Simulation summary

- Nb2CrMn3Co6 in No. 12: PET-OMat-S (machine-learned potential) isotropic shear modulus μ (Hill approximation) 80.74 GPa, E_VRH 210.4 GPa, Poisson's ratio (Voigt–Reuss–Hill average) 0.303, longitudinal sound speed in the polycrystalline material 5.895 km s⁻¹, transverse elastic wave velocity in the polycrystal 3.133 km s⁻¹, θ_D^el 446.5 K
- CrFeSi2 in No. 225: PBEsol+SOC total magnetic moment per atom 0.35 Bohr magnetons per atom
- Pb4Hf3O10 in No. 139: mBJ m_e* 0.48 m0
- ZrSn3S7Se in No. 160: DFT (PBEsol) harmonic mean of the directional hole effective masses 0.912 m0
- Sb2O3 in R-3c: DFT (r2SCAN) calculated bandgap 2.38 eV; vs measured: Sb2O3 (phase not stated): band gap 4.2 eV
- ordered LaP0.8Sb0.2 in No. 12, -1% biaxial strain in the (001) plane: DFT (PBEsol) maximum first-shell bond length around antimony 3.147 Å, strain perpendicular to the (001) plane 0.731 %
- Ca2Al2S5 in P-3m1, on the lattice of Ca2Al2Se5: DFT (LDA) calculated smallest direct gap 1.143 eV
- Au4Cu3In in I4/mmm, +1.6% uniaxial strain along [100]: DFT (PBEsol) DOS within ~0.2 eV of E_F 0.339 states/eV per atom, tension-positive uniaxial stress 0.314 GPa
- Pb2Cd3SeTe4 in No. 107: DFT (LDA) calculated bandgap 0.00 eV
- Cu2ZnSnS4 in I-4: DFT (r2SCAN) E_f -0.58 eV atom⁻¹; vs measured: formation enthalpy -467.6 kJ/mol
- InGaS3 in No. 169, -2% biaxial strain in the (0001) plane: hybrid DFT (HSE06) calculated smallest direct gap 3.268 eV, energy difference ΔE with respect to the unstrained lattice 3.991 meV/atom, average of the two in-plane principal stresses (tension taken as positive) -1.271 GPa; vs measured: unstrained InGaS3 (P61): band gap 2.73 eV (imaging spectroscopic ellipsometry)
- Ta7Mo in No. 139: DFT (PBEsol) DOS within ~0.2 eV of E_F 1.186 states/eV per atom
- SrLi6Zn4 in No. 187: vdW-DF-C09 DOS within ~0.4 eV of E_F 0.482 states/eV per atom
- perfluoromethane phase II: DFT (LDA) calculated smallest direct gap 9.126 eV
- Fe4CoGa5 in P4/mmm, -1% biaxial strain in the (001) plane: SevenNet-l3i5 (machine-learned potential) V/N 12.2 A^3/atom
- KIrS2 in No. 194: WC harmonic mean of the directional hole effective masses 0.948 m0